Within r2SCAN+rVV10, SSiTe (space group C2/m) is found to have a volume of 29.9 Å³/atom.

In the lab, SrTa4O11 (P6322) shows a volume of 13.05 Å³/atom (295 K, diffraction). Within HSE06, SrTa4O11 (space group P6322) is found to have a volume of 13.1 Å³/atom.

spinel MnO4Rh2 was studied in HSE06, where its volume equals 11.3 Å³/atom.

Hf14NbO32Zr (space group P1) was studied in r2SCAN, where its volume equals 11.5 Å³/atom.